Simulation summary

SevenNet-0 (machine-learned potential) predicts that HfNbMn$_{2}$ (Fm$\bar{3}$m, cubic) has a volume of 15.0 A^3/atom.
GGA-PBEsol predicts that TaW$_{2}$B$_{4}$ (Immm, orthorhombic) has a volume of 9.7 A^3/atom.
Experimentally, Cs2TeBr6 (Fm-3m) has a volume of 35.85 Å³/atom (diffraction). r²SCAN predicts that vacancy-ordered double perovskite cesium tellurium bromide (Fm$\bar{3}$m, cubic) has a volume of 37.6 A^3/atom.
r²SCAN predicts that CsRbMgMnF6 (Pmmm) has a volume of 14.8 A^3/atom.